* Mg3CdTe4 (space group P-43m), at 2 GPa: AK13 calculated energy gap 3.20 eV; vs experiment: Mg3CdTe4 (alloy, F-43m): band gap = 2.8 eV (film)